Simulation summary

- ordered GeS0.25Se0.75 in Pm, monoclinic, +1% axial strain in the [001] direction: HSE06@PBE (remark: doubtful: the step to a band edge, which was taken from another method's bands, may not hold here) theoretical band gap Eg 1.21 eV; vs experiment: GeS0.25Se0.75 (alloy, Pnma): band gap 1.27 eV (nanostructure, diffuse reflectance)
- AlPtMo6 in Pm-3, cubic, +3% axial strain in the [110] direction: LDA theoretical band gap Eg 0.00 eV
- MnNi in P4/mmm, tetragonal, lattice fixed to that of PtMn: LDA theoretical band gap Eg 0.00 eV; vs experiment: unstrained MnNi (L1_0, P4/mmm): band gap 0 eV (a metal, no gap)
- HfTi3O8 in Immm, +3.6% biaxial strain in the (001) plane, other dimensions held: PBE theoretical band gap Eg 1.74 eV
- ZnCoO2 in P-4m2, tetragonal: PBEsol theoretical band gap Eg 0.00 eV
- ZnSe in P4/nmm, tetragonal: PBE0 theoretical band gap Eg 2.96 eV; vs experiment: ZnSe (F-43m): band gap 2.7 eV (p-type)
- CuMnO2 in P-1: r²SCANh theoretical band gap Eg 1.70 eV
- 3R-CuLaO2, biaxially strained by +0.75% in the (0001) plane: HSE06+D3(BJ) theoretical band gap Eg 3.89 eV
- tetragonal RuNb, at 3 GPa: LAK theoretical band gap Eg 0.00 eV
- CdHg4SeTe4 in R3m, rhombohedral, lattice fixed to that of Hg4ZnSeTe4: PBEsol0 theoretical band gap Eg 0.54 eV
- 3R-MoSSe in R3m, rhombohedral: PBE0@PBE theoretical band gap Eg 1.76 eV; vs experiment: MoSSe (Janus 1H monolayer, P3m1): optical gap 1.75 eV (monolayer, 77 K, photoluminescence)
- ordered Si0.5Ge0.5 in P-6m2, hexagonal, lattice fixed to that of SiSn: HSE06 theoretical band gap Eg 0.00 eV; vs experiment: Si0.5Ge0.5 (alloy, amorphous): optical gap 1.45 eV (film, hydrogenated a-Si,Ge:H, about 50 at.% Ge, glow discharge, Tauc plot)
- ScGaO3 in R32, -2.4% biaxial strain in the (0001) plane: B3LYP+D3(BJ) theoretical band gap Eg 6.04 eV
- SnLiCsN2 in P-4m2, tetragonal, biaxially strained by +1% in the (001) plane: GW (G0W0 from PBE) theoretical band gap Eg 1.02 eV
- AlGa2N3 in P3m1, trigonal, -3% axial strain in the [11-20] direction: HSE06@PBE theoretical band gap Eg 3.59 eV; vs experiment: AlGa2N3 (alloy, P63mc): band gap 4.09 eV (film, photoluminescence peak)
- Al3In2As4Sb in R3m, rhombohedral, +1.6% axial strain along [11-20] at fixed cross-section: PBE theoretical band gap Eg 0.24 eV
- PtSTe in P3m1, trigonal, at 1.5 GPa: PBE+D3(BJ) theoretical band gap Eg 0.00 eV
- YIn3Sc4N8 in Pm, monoclinic, (001)-plane biaxial strain: +1.6%, cell clamped out of plane: HSE06 theoretical band gap Eg 2.10 eV
- ordered Ga0.8Al0.2P in I-4, tetragonal: PBEsol theoretical band gap Eg 1.48 eV
- alpha-MgCl2: LDA theoretical band gap Eg 5.43 eV; vs experiment: band gap 9.2 eV
- Bi2Cu3Ag3 in Pmm2, orthorhombic: MS2 theoretical band gap Eg 0.00 eV
- CuAg7O4 in R-3m: PBE (remark: doubtful: the gap is so narrow that the bands may be crossed or inverted) theoretical band gap Eg 0.04 eV
- Al2In2As2SbP in Pm, monoclinic: PBE+SOC theoretical band gap Eg 0.23 eV
- TiAl2BaO6 in P4/mmm, tetragonal, lattice fixed to that of SrAl2TiO6: PBEsol theoretical band gap Eg 0.45 eV